GaCo₂Ti [Fm-3m] by AM05+SOC -> total magnetic moment per atom 0.2 μB/atom; vs experimental value: saturation moment per atom = 0.2 μB (L2_1)
pyrochlore V₂Lu₂O₇, spin-polarized, FM by PBEsol -> total magnetic moment per atom 0.2 μB/atom; vs experimental value: V2Lu2O7 (Fd-3m): net moment = 0.176 μB/atom (at 5 K, by magnetisation measurements, on a polycrystal)
Fe₄EuCaSi₄ [Cmmm], (010) biaxial strain, ε = -3% by SCAN+rVV10 -> total magnetic moment per atom 1.2 μB/atom
Nb₂CoLaO₇Br [P4/mmm], (001) biaxial strain, ε = +0.75% by TASK -> total magnetic moment per atom 0.2 μB/atom
Ni₅Fe [Pmmm], applied [001]–[010] shear of +1.12% by PBEsol -> total magnetic moment per atom 1.0 μB/atom
Ga₅NiTaTi [P4/mmm] by vdW-DF -> total magnetic moment per atom 0.1 μB/atom
Mn₂LaGeSi [I4mm], magnetic moments reversed on every other (001) plane by mBEEF -> total magnetic moment per atom 0.0 μB/atom
FeScLa₂O₆ [P-6m2] by PBEsol+SOC -> total magnetic moment per atom 0.5 μB/atom
AgCo₃Ru [R3m], at a pressure of 8 GPa by TM -> total magnetic moment per atom 1.1 μB/atom
CrRbS₂O₈ [P-3], applied [0001]–[1-100] shear of +2.4% by HSE06 -> total magnetic moment per atom 0.2 μB/atom; vs experimental value: unstrained CrRbS2O8 (P-3): saturation moment per atom = 0.25 μB (powder, 1.8 K, magnetisation against field)
VSr₂O₃ [C2/m] by r2SCAN (remark: doubtful) -> total magnetic moment per atom 0.3 μB/atom
FeCuS₂ [P-4m2], with the lattice vectors of CuAlS₂ by WC -> total magnetic moment per atom 1.0 μB/atom
NiCo [P4/nmm] by PBEsol -> total magnetic moment per atom 1.1 μB/atom; vs experimental value: NiCo (alloy, Fm-3m): saturation moment per atom = 1.235 μB (magnetic induction)
AgNiCo₈ [P3m1], +3% (11-20) biaxial strain, out-of-plane dimension fixed by r2SCAN -> total magnetic moment per atom 1.5 μB/atom
CrCo7 [P4/mmm] by TASK -> total magnetic moment per atom 1.9 μB/atom
FeNaCs₂Br₆ [Fm-3m] by HSE06 (remark: not the ground state) -> total magnetic moment per atom 0.5 μB/atom